In experiments on CdF2 (Fm-3m), the volume is 13.03 Å³/atom (diffraction). With DFT-PBEsol, we obtain for fluorite CdF₂ [Fm3̄m] a volume per atom of 13.0 Å³/atom.

As measured, CoO (Fm-3m) has a volume of 9.71 Å³/atom (diffraction). Calculations on rock-salt CoO [Fm-3m] with DFT (LDA) yield a volume per atom of 8.4 Å³/atom.

In experiments on CuF2 (P21/c), the volume is 11.45 Å³/atom (diffraction). With vdW-DF2, we obtain for monoclinic CuF₂ a volume per atom of 12.7 Å³/atom.

When La2O2S (P-3m1) is measured, the volume is 19.70 Å³/atom (diffraction). With vdW-DF2, we obtain for hexagonal La₂O₂S [P3̄m1] a volume per atom of 21.2 Å³/atom.

As measured, CuLaOSe (P4/nmm) has a volume of 18.19 Å³/atom (diffraction). With r2SCAN+D4, we obtain for CuLaOSe [P4/nmm] a volume per atom of 17.9 Å³/atom.

As measured, YCo3B2 (P6/mmm) has a volume of 11.01 Å³/atom (diffraction). Calculations on YCo3B2 [P6/mmm] with vdW-DF-cx yield a volume per atom of 10.6 Å³/atom.

When GeSe (Pnma) is measured, the volume is 22.57 Å³/atom (diffraction). Calculations on alpha-GeSe [Pnma] with r2SCAN0 yield a volume per atom of 24.6 Å³/atom.

Experimentally, Mn3O4 (I41/amd) has a volume of 11.25 Å³/atom (295 K, diffraction). Calculations on Mn3O4 [I41/amd] with AM05 yield a volume per atom of 10.8 Å³/atom.